GGA-PBEsol run on WSeTe, sheet finished: lattice parameter a = 3.381 Å, average nearest-neighbor distance ⟨d_NN⟩ = 2.591 Å, thickness between the outermost atoms = 3.487 Å
SevenNet-0 (machine-learned potential) run on SiSnGe2O8 in Cmmm finished: incompressibility = 202 GPa
PET-OMat-S (machine-learned potential) run on PbHgS2 in P3m1 finished: minimum optical phonon frequency ω_min at the Γ point (imaginary modes negative) = 16.29 cm⁻¹
MACE-MPA-0 (machine-learned potential) run on half-Heusler HoAuSn, (001) plane strained biaxially by +3% finished: strain energy per atom = 19.18 meV/atom, mean biaxial stress (tension positive) = 4.056 GPa
GGA-PBE run on C15 ZrCo2 in Fd-3m, spins ferromagnetic finished: net spin moment = 0.11 μ_B/atom
GGA-PBE run on HfVSiGe in Pmm2 finished: D_calc = 8.543 g cm⁻³, average nearest-neighbor distance ⟨d_NN⟩ = 2.581 Å, lattice parameter a = 3.674 Å, unit-cell parameter b = 7.519 Å, unit-cell edge length c = 4.646 Å, mean bond length between the V site and its 12 nearest neighbours = 2.795 Å
GGA-PBEsol run on magnesium germanium nitride (MgGeN2) in P2_1/c, (010) plane strained biaxially by +1% (remark: doubtful) finished: harmonic average of the effective mass of holes over crystal directions = 0.956 m₀
GGA-PBE run on wurtzite gallium phosphide finished: C33 = 174.1 GPa, C44 = 41.55 GPa, Hill-averaged Poisson ratio = 0.227, empirically predicted hardness H_V = 7.632 GPa, longitudinal wave velocity of the polycrystalline aggregate = 5.977 km s⁻¹, speed of sound (shear waves, polycrystal) = 3.551 km s⁻¹; vs experiment: GaP (F-43m): Poisson's ratio = 0.31 (single crystal), longitudinal speed of sound = 6.32 km/s (298 K), transverse speed of sound = 3.75 km/s; GaP (zincblende, F-43m): Knoop hardness = 9.45 GPa
r²SCAN run on K2Zn6O7 in P4_2/mnm, (100) plane strained biaxially by -0.75% finished: unit-cell edge length c = 3.301 Å, D_calc = 4.962 g cm⁻³, average nearest-neighbor distance ⟨d_NN⟩ = 2.038 Å, minimum first-shell distance around O = 1.861 Å, maximum first-shell bond length around oxygen = 2.072 Å, (100) out-of-plane strain = 1.154 %
WC run on GaAlPSb in Pmm2 (remark: doubtful: the gap is so narrow that the bands may be inverted) finished: harmonic average of the effective mass of holes over crystal directions = 0.148 m₀
GGA-PBEsol run on beta-tin nitride finished: average volume per atom = 16.9 Å3/atom
MACE-MPA-0 (machine-learned potential) run on PbZrO2Se in P4/mmm finished: E_form = -1.92 eV per atom
SevenNet-0 (machine-learned potential) run on Ge2SSe3 in C2 finished: minimum optical phonon frequency ω_min at the Γ point (imaginary modes negative) = 43.47 cm⁻¹
r²SCAN run on Mn2Ni4InGa in R-3m finished: electronic DOS in a window of about ±0.2 eV centered on the Fermi energy = 0.680 states/eV per atom, spin polarization around the Fermi energy = -47.30 %, maximum local spin moment = 3.755 Bohr magnetons
GGA-PBEsol run on HfNbO4 in P-4m2, at p = 10 GPa finished: lattice parameter a = 3.502 Å, unit-cell edge length c = 4.938 Å, D_calc = 9.198 g cm⁻³, average nearest-neighbor distance ⟨d_NN⟩ = 2.045 Å, minimum first-shell distance around Hf = 2.055 Å, maximum first-shell bond length around hafnium = 2.262 Å
GGA-PBE run on NbWO5 in I4mm, at p = 6 GPa finished: average volume per atom = 17.8 Å3/atom
HSE06@PBE run on Pb3STe2 in I4/mmm finished: calculated lowest direct band-gap energy E_dir = 0.448 eV
GGA-PBEsol run on VCoSi in F-43m, biaxially strained by -3% in the (001) plane, cell otherwise fixed (remark: doubtful) finished: average ε_∞ = 27.60, directionally averaged long-wavelength refractive index = 5.253
GGA-PBEsol run on BaCaW2O8 in I-4, at p = 5 GPa finished: calculated electronic band gap = 4.17 eV
MACE-MPA-0 (machine-learned potential) run on Li4NH in I41/a, -2% biaxial strain in the (100) plane finished: average volume per atom = 9.6 Å3/atom; vs experiment: unstrained Li4NH (I41/a): volume = 9.79 Å³/atom (293 K, diffraction)
GGA-PBEsol run on Y3Sc3AlN7 in R3m (remark: doubtful: the gap is so narrow that the bands may be crossed or inverted) finished: calculated lowest direct band-gap energy E_dir = 0.934 eV
SevenNet-0 (machine-learned potential) run on Hf2Ru2AsP in P-6, (0001) plane strained biaxially by +2% finished: average volume per atom = 16.0 Å3/atom
mBJ run on Hg3Se2Te in P6_3mc finished: calculated electronic band gap = 0.00 eV
GGA-PBE run on SnSiC2 in P-4m2, +2.4% biaxial strain in the (001) plane, other dimensions held finished: static dielectric constant κ = 13.1
GGA-PBE run on cubic potassium niobate finished: Hill-averaged Poisson ratio = 0.232, longitudinal wave velocity of the polycrystalline aggregate = 8.453 km s⁻¹, speed of sound (shear waves, polycrystal) = 4.991 km s⁻¹, Debye temperature from elastic wave velocities = 699.4 K
PBE+U run on Mg3CoGe2O8 in P2_1/c finished: maximum local spin moment = 2.720 Bohr magnetons
PET-OMat-S+D3(BJ) (machine-learned potential) run on YAlGa2N4 in Pm finished: minimum optical phonon frequency ω_min at the Γ point (imaginary modes negative) = 111.8 cm⁻¹
GGA-PBEsol run on Au3In2 in C2/m finished: electronic DOS in a window of about ±0.2 eV centered on the Fermi energy = 0.320 states/eV per atom
GGA-PBEsol run on ErNi4Au in F-43m finished: lattice parameter a = 6.847 Å, D_calc = 12.40 g cm⁻³, average nearest-neighbor distance ⟨d_NN⟩ = 2.554 Å; vs experiment: a = 6.993 Å (MgSnCu4 type, X-ray powder diffraction)
PBE+D3(BJ) run on NbPtTe4 in P2/m finished: E_form = -0.24 eV per atom
GGA-PBE run on SnSi5Ge6 in P-4m2 finished: lattice parameter a = 4.025 Å, unit-cell edge length c = 17.10 Å, D_calc = 4.165 g cm⁻³, average nearest-neighbor distance ⟨d_NN⟩ = 2.451 Å
DFT-LDA run on PbCdSeTe in R3m, -3% uniaxial strain along [11-20] finished: strain energy per atom = 4.699 meV/atom, longitudinal stress in uniaxial tension (+) or compression (−) = -1.870 GPa